Calculated properties

rutile tin dioxide (P4_2/mnm), external pressure of 6 GPa
functional: PBEsol
V/N: 12 Å³/atom
lab value: SnO2 (P42/mnm) at ambient pressure: volume 11.92 Å³/atom (diffraction)